At the PET-OMAD-S (machine-learned potential) level, monoclinic CoNi3Si4 (space group Pm, No. 6) shows an atomic volume of 12 A^3/atom.
At the PET-OMat-S (machine-learned potential) level, tetragonal KTi2TaO6 (space group P4mm, No. 99) (remark: not the ground state) shows an atomic volume of 14 A^3/atom.
According to PBE+D3(BJ), wurtzite ZnS has an atomic volume of 20 A^3/atom. In the lab, ZnS (P63mc) shows a volume of 19.81 Å³/atom (diffraction).
At the LDA level, Ni2GeSi (space group Pmc21) (+3% biaxial strain in the (001) plane) shows an atomic volume of 13 A^3/atom.
According to PBE, orthorhombic GeSi2O6 (space group C222, No. 21) (+1.6% axial strain in the [001] direction) has an atomic volume of 15 A^3/atom.
According to MACE-MPA-0 (machine-learned potential), cubic V3InN4 (space group Pm-3m, No. 221) (remark: not the ground state) has an atomic volume of 10 A^3/atom.
At the LDA level, monoclinic KNaH4N2 (space group Pm, No. 6) (P = 3 GPa) shows an atomic volume of 9 A^3/atom.
According to MACE-MPA-0 (machine-learned potential), B2 MgAg (space group Pm-3m, No. 221) has an atomic volume of 18 A^3/atom. When it is measured, the volume is 16.85 Å³/atom (diffraction).